NiCo (Pm-3m) / mBEEF / DOS within ~0.2 eV of E$_F$ 0.965 states/eV per atom / average v$_F$ 3.924 10⁵ m/s / spin polarization near E$_F$ -68.28 % / maximum site-projected spin moment 1.997 Bohr magnetons [experiment: NiCo (alloy, Fm-3m): ordered moment 1.8 μB (for Co, neutron diffuse scattering)]